DFT results

Compound; Space group; System; experimental value; Method; Average volume per atom [Å³ per atom]
hexagonal ScSb; No. 194; external pressure of 0.5 GPa; ScSb (Fm-3m) at ambient pressure: volume 25.14 Å³/atom (diffraction); DFT (PBEsol); 25
Mg3N2; R-3c; at 4 GPa; -; DFT (PBEsol); 12
orthorhombic In2Ga2P3As; No. 35; -; -; DFT (PBEsol); 23
chalcopyrite BeSiN2; I-42d; +1.5% biaxial strain in the (100) plane; unstrained BeSiN2 (Pna21): volume 8.36 Å³/atom (diffraction); DFT (PBEsol); 8
monoclinic Cu5Sn; No. 12; -; -; N12; 13
cubic ZrRuTe; No. 216; +2.4% [111] uniaxial strain; -; DFT (PBEsol); 21
cubic Cs2KRhCl6; No. 225; -; -; WC; 29
orthorhombic ScCoC2; No. 38; -; -; r2SCAN meta-GGA; 10
monoclinic ordered MgSe0.75Te0.25; No. 8; -; -; DFT-LDA; 28
TiNiAg; I4mm; -; -; SCAN+rVV10; 14
orthorhombic KAg2; No. 74; -; -; HSE06 hybrid DFT; 28
orthorhombic CdZn2Se3; No. 44; external pressure of 1 GPa; -; r2SCAN meta-GGA; 24